DFT results

We ran rigid-ion Morse (force field) on zircon-type ZrSiO4 (under biaxial strain of +1.5% in the (100) plane) and found that its strain energy is 8.222 meV per atom and its half-trace of the in-plane stress tensor (compression negative) is 7.712 GPa. When trigonal As2In6PSb3 in P31m is calculated with GGA-PBE, the lowest zone-centre optic mode frequency (negative when imaginary) is 34.76 cm^-1. When monoclinic CdO6SnZn4 in Cm is calculated with LDA (remark: doubtful: it includes the strain energy of another functional's geometry), the E_form is -1.38 eV per atom. We ran LDA on trigonal C2PtRb2 in P-3m1 (fixed Cs2PtC2 cell) and found that its lowest zone-centre optic mode frequency (negative when imaginary) is 37.34 cm^-1. When monoclinic N2OTiZr in Cc is calculated with HSE06+D3(BJ)-ATM, the calculated band gap is 2.76 eV. We ran BLYP on LiCa3MgB3N6 in R-3m (+1.2% biaxial strain in the (0001) plane) and found that its calculated band gap is 2.02 eV. When orthorhombic CoFeNiPt in Pmmm is calculated with GGA-PBEsol, the magnetic moment per atom is 1.41 Bohr magnetons per atom. When CoFeNiPt (alloy, Fm-3m) is measured, the saturation moment per atom is 1.452 μB (50 K, isothermal magnetization). When trigonal AlAs2Ga2Sb in P3m1 (ε = +1.5% along [11-20], all other strain components zero) is calculated with PET-OMat-S (machine-learned potential) (remark: without LO-TO splitting), the highest-frequency Γ mode without LO–TO splitting is 316 cm^-1. When tetragonal HfMn2O9Sr3 in P4mm (-2.25% biaxial strain parallel to (001), zero out-of-plane strain) is calculated with LDA, the magnetic moment per atom is 0.01 Bohr magnetons per atom. When Mn2NiCuSb2 in R3m is calculated with PET-OMat-S (machine-learned potential), the E_form is -0.07 eV per atom. We ran PET-OMat-S (machine-learned potential) on BaLi2Se2 in I4/mmm and found that its stiffness matrix element C44 is 16.26 GPa, its polycrystalline Poisson's ratio ν (Hill average) is 0.264, its vL (polycrystal) is 3.855 km/s, its isotropic aggregate VS is 2.183 km/s and its Debye temperature from elastic constants is 252.5 K. We ran RPBE on tetragonal AsIn2Sb in P-4m2 and found that its volume per atom is 33.8 Å³/atom.